Calculated properties

DFT-LDA predicts that TiNbSi2 (Pmmm, orthorhombic) (+3% strain applied along the [010] axis) (remark: without LO-TO splitting) has an ω_max(Γ) of 398 cm-1.

PBE0@PBE gives Mo4SSe5Te2 (P3m1) a calculated Eg (direct) of 2.290 eV.

r²SCAN gives CoAl (P213, cubic) (remark: doubtful: it includes the strain energy of another functional's geometry) a formation enthalpy of -0.35 eV atom⁻¹. Experimentally, CoAl (Pm-3m) has a formation enthalpy of -110 kJ/mol (thermochemical measurement).

PBE+D4 gives BiSe3 (R3m, rhombohedral) a V/N of 25.2 Å³ per atom.